Computed values

## LiSbS<sub>3</sub> in #161
DFT (PBEsol) results
remark: doubtful: it includes the strain energy of another functional's geometry
heat of formation: -0.4 eV atom⁻¹

## ThZn<sub>2</sub> in #191
r2SCAN meta-GGA results
remark: doubtful
mean Fermi velocity ⟨v<sub>F</sub>⟩: 3.414 10⁵ m/s

## ZrWN2 in P4/mmm
DFT (PBE) results
mass per unit volume: 11.30 g/cc
⟨d<sub>NN</sub>⟩: 2.232 Å
lattice parameter a: 3.159 Å
c lattice constant: 4.464 Å
mean Zr-site bond distance (CN = 6): 2.233 Å

## ordered Ca<sub>0.5</sub>Ba<sub>0.5</sub>ZrO<sub>3</sub> in #123
rigid-ion Morse (force field) results
mean atomic volume: 14 Å³ per atom

## CaCl2 in Fm-3m
DFT (PBE) results
remark: without LO-TO splitting
maximum zone-center phonon frequency (no LO-TO splitting): 186 cm^-1

## FePt in Imm2
DFT (PBEsol) results
magnetic moment: 1.6 μ_B/atom
experimental value: FePt (P4/mmm): saturation moment per atom = 1.7 μB (magnetization)

## MgPb in #123
SevenNet-0 (machine-learned potential) results
remark: doubtful: it relaxed to a cell whose proportions differ from the given one's by over 8%
mean atomic volume: 27 Å³ per atom

## Heusler YAu2In in Fm-3m
AM05 results
mean atomic volume: 20 Å³ per atom
experimental value: volume = 20.58 Å³/atom (diffraction)

## ordered In<sub>0.75</sub>Al<sub>0.25</sub>P<sub>0.75</sub>As<sub>0.25</sub> in #156
rSCAN results
remark: doubtful: it includes the strain energy of another functional's geometry
heat of formation: -0.4 eV atom⁻¹

## SnAl<sub>7</sub> in #123
PET-OMAD-S (machine-learned potential) results
heat of formation: 0.1 eV atom⁻¹

## LiAg<sub>3</sub>Ir<sub>2</sub>O<sub>6</sub> in #12, -2% [010] uniaxial strain
r2SCAN meta-GGA results
calculated bandgap energy: 0.0 eV

## ordered Mo<sub>0.5</sub>W<sub>0.5</sub>Te<sub>2</sub> in #187
DFT-LDA results
electron effective mass: 0.46 mₑ

## GeSi3 in Pmn21, -0.75% biaxial strain in the (001) plane
MACE-MPA-0 (machine-learned potential) results
mean atomic volume: 21 Å³ per atom

## ordered Si<sub>0.5</sub>Sn<sub>0.5</sub> in #187
GW (G0W0 from PBE) results
calculated bandgap energy: 0.7 eV

## CaCdZnSb<sub>2</sub> in #156, +2% biaxial strain parallel to (0001)
DFT (PBE) results
mean atomic volume: 29 Å³ per atom

## BP in #187
rev-vdW-DF2 results
mass per unit volume: 2.173 g/cc
⟨d<sub>NN</sub>⟩: 1.853 Å
lattice parameter a: 3.210 Å
c lattice constant: 7.156 Å
mean P-site bond distance (CN = 3): 1.853 Å
experimental value: BP (F-43m): density = 2.9 g/cm³

## Ge<sub>2</sub>BiSb<sub>3</sub>Te<sub>8</sub> in #8, at p = 1.5 GPa
r2SCAN meta-GGA results
calculated bandgap energy: 0.0 eV

## isoferroplatinum (Pt<sub>3</sub>Fe)
SevenNet-l3i5 (machine-learned potential) results
remark: not the ground state
G<sub>VRH</sub>: 102.4 GPa
modulus of elasticity (Hill average): 276.1 GPa
elastic stiffness c11: 400.8 GPa
elastic stiffness c12: 252.4 GPa
elastic stiffness c44: 127.1 GPa
Poisson's ratio (Voigt–Reuss–Hill average): 0.348

## Zr<sub>2</sub>CN in #123
r2SCAN meta-GGA results
remark: without LO-TO splitting
maximum zone-center phonon frequency (no LO-TO splitting): 512 cm^-1

## Bi4PO4I in C2/m
HSE06 hybrid DFT results
calculated minimum direct energy gap: 0.860 eV

## NbW<sub>3</sub> in #10
DFT (PBE) results
calculated bandgap energy: 0.0 eV

## K<sub>2</sub>Na<sub>2</sub>OI<sub>2</sub> in #139
r²SCAN+D3(BJ) results
calculated minimum direct energy gap: 1.982 eV

## TiWN<sub>2</sub> in #166, at p = 1.5 GPa
PET-OMAD-S (machine-learned potential) results
mean atomic volume: 10 Å³ per atom

## GeVN<sub>2</sub>F<sub>2</sub> in #6
DFT (PBEsol) results
mean Ge-site bond distance (CN = 6): 2.109 Å